We ran PET-OMat-S (machine-learned potential) on Ba2ScNbO6 (P4/mmm, #123) (+3% axial strain in the [110] direction) and found that its volume per atom is 14.7 Å^3/atom.
We ran PBEsol on CaY2CrO6 (R-3, #148) (-2% isotropic strain within the (0001) plane) and found that its volume per atom is 12.1 Å^3/atom.
When P (Cmce) (at 0.5 GPa) is calculated with r2SCAN+D3(BJ) (remark: doubtful: it relaxed to a cell whose proportions differ from the given one's by over 8%), the volume per atom is 19.0 Å^3/atom. In the lab, P (Cmce) at ambient pressure shows a volume of 19.03 Å³/atom (293 K, diffraction).
We ran PBE on D022-TiGa3 and found that its volume per atom is 15.9 Å^3/atom. Experiment gives it a volume of 15.67 Å³/atom (diffraction).